Simulation summary

formula & symmetry & functional & remark & result & measured \\
\hline
GeMoCSn & #115 & HSE06 hybrid DFT & - & heat of formation 0.77 eV atom⁻¹ & - \\
FeGaSn & #216 & r2SCAN meta-GGA & not the ground state; doubtful & lowest ω$_{opt}$(Γ) (< 0 if imaginary) 153.0 cm-1 & - \\
MgZn$_{4}$O$_{5}$ & #166 & HSE06 hybrid DFT & - & calculated minimum direct energy gap 3.245 eV & Zn0.8Mg0.2O (alloy, Fm-3m): smallest direct gap 4.73 eV (film, abstract says band gap) \\
RbAgMgCl4 & I4mm & OFR2 & - & cell volume per atom 25.8 Å^3/atom & - \\